Computed values

crystal, symmetry, system, method, remark, result, observed
Sr2F2ClBr, P4mm, -, WC, -, CBM effective mass 0.42 mₑ, -
orthorhombic BaSi2, -, -, PBEsol0, -, calculated lowest direct band-gap energy E_dir 2.083 eV, "BaSi2 (Pnma): smallest direct gap 1.39 eV (film, 500 nm, 295 K, direct absorption edge from photocurrent spectrum)"
Mg2STe, P3m1, -1% uniaxial strain along [0001], DFT-HSE06, -, unit-cell edge length a 4.302 angstrom; unit-cell edge length c 13.84 angstrom; density ρ 3.119 g/cm3; average nearest-neighbor distance 2.553 angstrom; shortest Mg–neighbor distance in the first coordination shell 2.422 angstrom; longest Mg–X distance (X = first-shell neighbor) 2.794 angstrom, -
ordered Si0.5Ge0.25Sn0.25, Fmm2, +1.5% uniaxial strain along [001], optB88-vdW, -, volume 26.4 Å3/atom, -
O6PbRuTe, P312, +2% biaxial strain in the (0001) plane, DFT-HSE06, -, volume 14.5 Å3/atom, -
PtS2SnTe2, P2/m, -1.2% uniaxial strain along [100], r2SCAN+D3(BJ), -, energy relative to the unstrained structure 0.239 meV atom⁻¹; σ_uniaxial (tensile > 0) -0.240 GPa, -
Al3BiInP3, P3m1, -, DFT-PBEsol, -, mean density of states in a window of roughly ±0.2 eV centred on EF 0.115 states/eV per atom; GH 28.15 GPa; polycrystalline Young's modulus (Hill) 73.89 GPa; c11 102.8 GPa; c12 52.62 GPa; c13 37.57 GPa, -
LaLuO6Y2, Pm, +1% uniaxial strain along [100], DFT-PBEsol, -, volume 13.8 Å3/atom, -
Hf2O6Ti, C2/m, -, DFT-r2SCAN, -, direction-averaged optical dielectric constant 4.277; long-wavelength index of refraction (isotropic average) 2.068, -
LaNbO4, F-43m, -, r2SCAN+D3(BJ)-ATM, without LO-TO splitting, ω_max(Γ) 932 1/cm, "LaNbO4 (monoclinic fergusonite, C2/c): highest zone-centre phonon 803.4 cm⁻¹ (powder, 300 K, Raman spectroscopy)"
BaSr3Hg4In4, Pm, -, r2SCAN+SOC, -, mean density of states in a window of roughly ±0.4 eV centred on EF 0.444 states/eV per atom, -
AlInTe4Zn, I-4, -, SCAN, -, calculated lowest direct band-gap energy E_dir 1.393 eV, -